Computed values

* Ge1 Rh1 Zr4 (I422): r²SCAN lattice parameter along the a axis 6.616 angstrom, c 5.431 angstrom, ρ_calc 7.550 g/cm³, mean nearest-neighbour distance 2.795 angstrom
* Al2 Ba1 O4 (C2), uniaxial strain ∥ [001]: -2.4%: GGA-PBEsol lattice parameter along the a axis 9.107 angstrom, b-axis length 5.220 angstrom, c 8.659 angstrom, ρ_calc 4.122 g/cm³, mean nearest-neighbour distance 1.882 angstrom, maximum first-shell bond length around barium 3.608 angstrom [observed: unstrained Al2 Ba1 O4 (P63): density = 3.99 g/cm³]
* VS (Pnma), -0.5% biaxial strain in the (001) plane: GGA-PBEsol lattice parameter along the a axis 5.741 angstrom, b-axis length 3.134 angstrom, c 5.742 angstrom, ρ_calc 5.336 g/cm³, mean nearest-neighbour distance 2.301 angstrom, smallest first-neighbour distance of sulfur 2.301 angstrom [observed: VS (Pnma): a = 5.854, b = 3.31, c = 5.825 Å (diffraction, on the paper's own axes); unstrained VS (phase not stated): density = 4.89 g/cm³]
* Mg2Y2Cu2As3P (Cm): r²SCAN lattice parameter along the a axis 15.37 angstrom, b-axis length 4.132 angstrom, c 7.154 angstrom, ρ_calc 5.030 g/cm³, mean nearest-neighbour distance 2.585 angstrom, conventional unit cell angle β 117.7 degrees
* Cs1 Na1 Po1 (P4/nmm): HSE lattice parameter along the a axis 5.445 angstrom, c 8.788 angstrom, ρ_calc 4.650 g/cm³, mean nearest-neighbour distance 3.506 angstrom, average distance between Po and its 4 nearest neighbours 3.253 angstrom
* Mo1 Zn7 (Fm-3m): r²SCAN lattice parameter along the a axis 7.701 angstrom, ρ_calc 8.052 g/cm³, mean nearest-neighbour distance 2.723 angstrom
* Mg6 N1 Si2 (Fm-3m): r²SCAN lattice parameter along the a axis 8.445 angstrom, ρ_calc 2.383 g/cm³, mean nearest-neighbour distance 2.283 angstrom
* Cd3 S1 Te3 Zn1 (R3m), +3% equibiaxial strain in (11-20): HSE lattice parameter along the a axis 4.519 angstrom, c 45.03 angstrom, ρ_calc 5.254 g/cm³, mean nearest-neighbour distance 2.697 angstrom, smallest first-neighbour distance of sulfur 2.582 angstrom, maximum first-shell bond length around sulfur 2.734 angstrom
* Hf1 O3 Sr1 (Cmcm), +2% equibiaxial strain in (001): r²SCAN lattice parameter along the a axis 8.293 angstrom, b-axis length 8.391 angstrom, c 8.068 angstrom, ρ_calc 7.433 g/cm³, mean nearest-neighbour distance 2.197 angstrom, smallest first-neighbour distance of strontium 2.596 angstrom [observed: unstrained Hf1 O3 Sr1 (orthorhombic perovskite, Pnma): density = 7.6 g/cm³]
* C2 Ge2 Si3 (R3m), at 2 GPa: r²SCAN lattice parameter along the a axis 3.417 angstrom, c 61.13 angstrom, ρ_calc 4.087 g/cm³, mean nearest-neighbour distance 2.038 angstrom, smallest first-neighbour distance of silicon 1.880 angstrom, maximum first-shell bond length around silicon 2.382 angstrom
* Ac2 O2 Se1 (P-3m1): r²SCAN lattice parameter along the a axis 4.243 angstrom, c 7.423 angstrom, ρ_calc 8.106 g/cm³, mean nearest-neighbour distance 2.646 angstrom, average distance between Ac and its 4 nearest neighbours 2.528 angstrom
* Ba1 O3 Sc1 (Pm-3m): r²SCAN lattice parameter along the a axis 4.176 angstrom, ρ_calc 5.251 g/cm³, mean nearest-neighbour distance 2.261 angstrom
* H4 Li1 Na3 Se4 (P1): GGA-PBEsol lattice parameter along the a axis 6.097 angstrom, b-axis length 6.117 angstrom, c 8.110 angstrom, ρ_calc 2.447 g/cm³, mean nearest-neighbour distance 1.926 angstrom
* Mg2 O4 Zr1 (Pbam): r²SCAN lattice parameter along the a axis 5.149 angstrom, b-axis length 9.993 angstrom, c 3.117 angstrom, ρ_calc 4.221 g/cm³, mean nearest-neighbour distance 2.036 angstrom, average distance between Zr and its 6 nearest neighbours 2.099 angstrom
* B3 In1 Sb4 (Cm): r²SCAN lattice parameter along the a axis 13.09 angstrom, b-axis length 3.889 angstrom, c 6.952 angstrom, ρ_calc 6.030 g/cm³, mean nearest-neighbour distance 2.344 angstrom, conventional unit cell angle β 99.35 degrees
* Ba1 Na2 S2 (P-3m1): r²SCAN lattice parameter along the a axis 4.571 angstrom, c 7.450 angstrom, ρ_calc 3.047 g/cm³, mean nearest-neighbour distance 2.891 angstrom
* La2PdCuGe2 (P-6m2), +1.6% uniaxial strain along [1-100]: r²SCAN lattice parameter along the a axis 4.357 angstrom, c 8.417 angstrom, ρ_calc 7.197 g/cm³, mean nearest-neighbour distance 2.745 angstrom, smallest first-neighbour distance of lanthanum 3.245 angstrom, maximum first-shell bond length around lanthanum 3.306 angstrom
* Ag1 Al1 Zr2 (P4/mmm), uniaxial strain ∥ [110]: +0.5%: r²SCAN lattice parameter along the a axis 3.071 angstrom, c 8.227 angstrom, ρ_calc 6.791 g/cm³, mean nearest-neighbour distance 2.972 angstrom, smallest first-neighbour distance of silver 3.016 angstrom, maximum first-shell bond length around silver 3.071 angstrom
* O2 Zr1 (P42/nmc): r²SCAN lattice parameter along the a axis 3.601 angstrom, c 5.228 angstrom, ρ_calc 6.036 g/cm³, mean nearest-neighbour distance 2.074 angstrom, smallest first-neighbour distance of oxygen 2.074 angstrom, maximum first-shell bond length around oxygen 2.074 angstrom [observed: a = 3.599, c = 5.159 Å (powder X-ray diffraction), density = 6.05 g/cm³ (tetragonal, ceramic, Y2O3-stabilised (Y-TZP))]
* Cr1 Mo8 W1 (P-1): r²SCAN lattice parameter along the a axis 5.179 angstrom, b-axis length 5.183 angstrom, c 6.260 angstrom, ρ_calc 10.90 g/cm³, mean nearest-neighbour distance 2.686 angstrom
* As2 Ba1 Cu4 (Cmmm), +2.4% equibiaxial strain in (100): r²SCAN lattice parameter along the a axis 4.027 angstrom, b-axis length 15.70 angstrom, c 4.223 angstrom, ρ_calc 6.733 g/cm³, mean nearest-neighbour distance 2.564 angstrom, smallest first-neighbour distance of barium 3.487 angstrom
* Be1 Cd1 O2 (I-42d): r²SCAN lattice parameter along the a axis 4.665 angstrom, c 7.679 angstrom, ρ_calc 6.097 g/cm³, mean nearest-neighbour distance 1.804 angstrom, smallest first-neighbour distance of beryllium 1.663 angstrom, maximum first-shell bond length around beryllium 1.663 angstrom
* Au1 Pd1 Zn1 (Cm), -2.25% equibiaxial strain in (001): r²SCAN lattice parameter along the a axis 8.373 angstrom, b-axis length 3.861 angstrom, c 5.715 angstrom, ρ_calc 13.57 g/cm³, mean nearest-neighbour distance 2.633 angstrom, smallest first-neighbour distance of zinc 2.581 angstrom
* Ag2 Al1 F5 (Immm): r²SCAN lattice parameter along the a axis 3.689 angstrom, b-axis length 5.638 angstrom, c 9.928 angstrom, ρ_calc 5.431 g/cm³, mean nearest-neighbour distance 1.957 angstrom
* Ir2 Mn1 (Cmmm): r²SCAN lattice parameter along the a axis 3.830 angstrom, b-axis length 11.62 angstrom, c 3.749 angstrom, ρ_calc 17.50 g/cm³, mean nearest-neighbour distance 2.661 angstrom, smallest first-neighbour distance of iridium 2.644 angstrom
* C4 Ge1 Si4 Sn1 (Cm): r²SCAN lattice parameter along the a axis 17.38 angstrom, b-axis length 3.261 angstrom, c 4.786 angstrom, ρ_calc 4.470 g/cm³, mean nearest-neighbour distance 1.962 angstrom, conventional unit cell angle β 105.5 degrees
* Ga1 O4 V1 (I41/amd), at 6 GPa: r²SCAN lattice parameter along the a axis 6.252 angstrom, c 6.428 angstrom, ρ_calc 4.881 g/cm³, mean nearest-neighbour distance 1.728 angstrom, average distance from the Ga site to its 8 nearest neighbors 2.211 angstrom
* Br6 Pd1 Se2 (P-1), at 3 GPa: r²SCAN+D3(BJ) lattice parameter along the a axis 3.995 angstrom, b-axis length 7.302 angstrom, c 8.606 angstrom, ρ_calc 5.216 g/cm³, mean nearest-neighbour distance 2.365 angstrom, smallest first-neighbour distance of palladium 2.403 angstrom
* C1 Si1 (Imm2): r²SCAN lattice parameter along the a axis 3.068 angstrom, b-axis length 5.636 angstrom, c 5.221 angstrom, ρ_calc 2.950 g/cm³, mean nearest-neighbour distance 1.753 angstrom, smallest first-neighbour distance of silicon 1.879 angstrom [observed: C1 Si1 (phase not stated): density = 3200 kg/m³ (filament)]
* CuInTe2 (I-42d): r²SCAN lattice parameter along the a axis 6.233 angstrom, c 12.49 angstrom, ρ_calc 5.937 g/cm³, mean nearest-neighbour distance 2.645 angstrom, smallest first-neighbour distance of copper 2.585 angstrom, maximum first-shell bond length around copper 2.585 angstrom [observed: a = 6.17 Å (chalcopyrite, 300 K), density = 6.1 g/cm³ (chalcopyrite)]
* C2 Ge1 Si1 (R3m), at 20 GPa: r²SCAN lattice parameter along the a axis 3.060 angstrom, c 15.70 angstrom, ρ_calc 4.880 g/cm³, mean nearest-neighbour distance 1.728 angstrom, smallest first-neighbour distance of germanium 1.915 angstrom, maximum first-shell bond length around germanium 1.915 angstrom
* Al1 Cu2 Mg8 Zn1 (P422): r²SCAN lattice parameter along the a axis 6.640 angstrom, c 5.143 angstrom, ρ_calc 3.031 g/cm³, mean nearest-neighbour distance 2.701 angstrom, smallest first-neighbour distance of magnesium 2.765 angstrom, maximum first-shell bond length around magnesium 3.568 angstrom